According to WC, CuBGeS4 (I-4, #82) (remark: doubtful) has a mh* (harmonic average over directions) of 0.476 m_e. At the revPBE0 level, chalcopyrite silver gallium diselenide shows a calculated lowest direct bandgap of 2.121 eV. Experimentally, it has a band gap of 1.83 eV. At the PBEsol level, Al6Ba4O12Te (I-43m, #217) shows an E_form of -2.99 eV atom⁻¹. At the HSE06 level, elpasolite cesium sodium scandium chloride (+1% (001) biaxial strain) shows a theoretical density of 3.007 g cm⁻³, an average nearest-neighbor distance of 2.777 angstrom, a distance from scandium to the closest atom in its first coordination shell of 2.490 angstrom, a longest Sc bond length in the first coordination shell of 2.502 angstrom and an out-of-plane strain normal to (001) of -0.624 %.